- ZrMoS4 [P-6m2], vanadium-on-Zr substitution, substitution level 1/4: PBE+D3(BJ) lattice constant a 3.289 Å, lattice constant c 11.96 Å, mean distance from the doped site to its 6 nearest neighbours 2.375 Å, change in volume per atom -3.316 %
- Zr2BC [R-3m], (10-10) surface plane, 5.8-Å-thick slab: WC (remark: doubtful: it includes the strain energy of another functional's geometry) surface energy 3.33 J/m2
- LiFe6SiGe3 [R3m]: PBEsol volume 12.1 Å³/atom
- Ge (germanium): PBE volume 23.9 Å³/atom [measured: volume 22.63 Å³/atom (298 K, diffraction)]